DFT results

## MoWSeTe3 in P3m1, arsenic substituting for selenium, 1 out of 4
rev-vdW-DF2 results
cell length a: 3.488 Å
lattice constant c: 13.60 Å
⟨d_NN⟩ (dopant site, 3-fold coordination): 2.552 Å
relative variation of the volume per atom: -0.879 %

## Cd2SSe in P3m1
PET-MAD-S 1.6+D3(BJ) (machine-learned potential) results
V/N: 26.6 Å³ per atom

## titanium mononitride in P63/mmc, oxygen substituting for nitrogen, 1 out of 18
GGA-PBEsol results
ΔE_sub: -1.88 eV

## Al2TaTi in Pmmm, hafnium substituting for tantalum, 1 out of 8
r²SCAN results
density of electronic states g(E) within roughly 0.4 eV on either side of the Fermi level: 0.591 states/eV per atom

## InAl3N4 in P-43m, neutral indium vacancy defect, 32 atoms/cell
GGA-PBEsol results
mean outward NN displacement Δr around the defect: 0.032 Å
maximum change in position of a host atom: 0.041 Å

## Ga2PAs in Cm, neutral phosphorus vacancy defect, 36-atom supercell under -0.75% (11-20) biaxial strain ({110} of the parent cubic lattice)
r²SCAN+rVV10 results
remark: doubtful
total magnetic moment per cell: 0.445 μ_B
maximum site-projected spin moment: 0.033 μ_B

## InGa in Pm-3m, (110) surface, 12.5 Å film
LDA results
remark: doubtful
density of electronic states g(E) within roughly 0.2 eV on either side of the Fermi level: 0.506 states/eV per atom

## NaCrSSe in R3m, (11-20) surface, 7.4 Å film
LDA results
remark: doubtful: it includes the strain energy of another functional's geometry
surface energy σ: 0.93 J/m²

## (11-20) Al3NiPt surface in P3m1, film thickness 4.1 Å
LDA results
remark: doubtful: it includes the strain energy of another functional's geometry
surface energy σ: 1.79 J/m²

## AlNb2C MAX phase in P63/mmc, neutral antisite aluminum on the carbon sublattice, (0001) biaxial strain ε = -0.75% (indexed on the ordered crystal's axes), 32 atoms per cell
GGA-PBE results
mean outward NN displacement Δr around the defect: 0.184 Å
maximum change in position of a host atom: 0.190 Å

## ZrHfCa2S6 in Pmc21
MACE-MPA-0 (machine-learned potential) results
formation enthalpy: -1.74 eV atom⁻¹

## GaInSSe, freestanding sheet
LDA results
remark: doubtful
electron affinity: 4.05 eV

## Mo3WSeS5Te2 in Pm
PBE+D3(BJ) results
density: 6.872 g/cm^3
mean nearest-neighbour (NN) spacing: 2.461 Å
cell length a: 5.583 Å
cell parameter along the b axis: 3.249 Å
lattice constant c: 12.87 Å
lattice parameter β (conventional cell): 91.03 deg

## (0001) CuAl2 surface in P-3m1, film thickness 6.2 Å
GGA-PBE results
mean nearest-neighbour (NN) spacing: 2.688 Å
slab thickness between the outermost nuclei: 4.238 Å
closest atom–atom distance: 2.688 Å

## InHg, (11-20)-oriented film, ~7 Å thick, outermost Hg replaced by Pb
GGA-PBE results
mean nearest-neighbour (NN) spacing: 3.052 Å
vertical distance between the top and bottom atoms: 5.774 Å
substituent–host nearest-neighbor distance in the film: 3.107 Å

## Ge7C in P-43m
GFN1-xTB (tight binding) results
empirically estimated Vickers hardness: 5.469 GPa
polycrystalline P-wave velocity: 5.099 km s⁻¹
aggregate shear-wave velocity V_S: 2.670 km s⁻¹
elastic-constant Debye temperature T_D: 320.9 K

## Zn2SnSiN4 in I-4
GGA-PBE results
cell length a: 4.637 Å
lattice constant c: 9.025 Å
density: 5.708 g/cm^3
mean nearest-neighbour (NN) spacing: 1.884 Å
mean Zn–neighbor distance (4 nearest neighbors): 2.073 Å

## GaAl3Se4, freestanding sheet
AM05 results
remark: doubtful
ionization energy: 5.52 eV

## SnGeBi4Te8 in C2/m
rVV10 results
calculated lowest direct bandgap: 0.403 eV

## As4S3Se3, neutral selenium vacancy defect (site 3 of 3) in a sheet, 30 atoms/cell
RPBE+D3 results
remark: doubtful
ionization energy: 5.12 eV

## AlInN2 in R3m, neutral nitrogen vacancy defect (next to 1 Al), 28-atom supercell, elemental reference states
PBE+D4 results
remark: doubtful: it includes the strain energy of another functional's geometry
defect formation energy: 1.94 eV

## In3Ga5N8 in P3m1, neutral In-on-Ga antisite (site 5 of 5), 48-atom cell, from the pure elements
GGA-PBEsol results
defect formation energy: 1.10 eV

## PtIn2 in Fm-3m, Al substituting for In, 1 in 16
PET-OMat-S (machine-learned potential) results
ΔE_sub: -0.27 eV

## MoWSe4 in P-3m1, neutral Se-on-Mo antisite, 36-atom cell
LDA results
remark: doubtful
total magnetic moment per cell: 0.000 μ_B
maximum site-projected spin moment: 0.000 μ_B

## Ag2BrCl in P-4m2
GFN1-xTB (tight binding) results
alloy formation enthalpy from the F-43m parent compounds AgBr and AgCl: -8.985 meV atom⁻¹

## (100) ZnMg3O4 surface in I4/mmm, film thickness 6.4 Å
LDA results
ionization energy: 5.09 eV

## (0001) hexagonal rubidium antimonide surface in P63/mmc, film thickness 5.6 Å
HSE06@PBE results
electron affinity: 1.63 eV
experimental value: Rb3Sb (cubic): electron affinity = 1.2 eV (p-type photocathode)

## ReO3-type aluminum trifluoride
GGA-PBEsol results
static dielectric constant: 4.7
experimental value: AlF3 (R-3c): static permittivity = 6

## beta-digallium triselenide
LAK results
calculated lowest direct bandgap: 1.945 eV
experimental value: band gap = 1.98 eV (β, 300 K, electrical)

## InGaN2 in P3m1, (11-20) surface, 5.0 Å film
HSE06@PBE results
calculated lowest direct bandgap: 1.592 eV
experimental value: In0.5Ga0.5N (alloy, wurtzite, P63mc): band gap = 1.75 eV (film, 295 K, optical absorption)

## tungsten disilicide, (110)-oriented film, ~9 Å thick, outermost W replaced by Nb
GGA-PBEsol results
mean nearest-neighbour (NN) spacing: 2.578 Å
vertical distance between the top and bottom atoms: 6.889 Å
substituent–host nearest-neighbor distance in the film: 2.605 Å

## magnesium silicon nitride in P3m1, sulfur substituting for nitrogen (3-fold site), 1 out of 18
GGA-PBEsol results
cell length a: 3.151 Å
lattice constant c: 5.306 Å
⟨d_NN⟩ (dopant site, 3-fold coordination): 2.312 Å
relative variation of the volume per atom: 5.029 %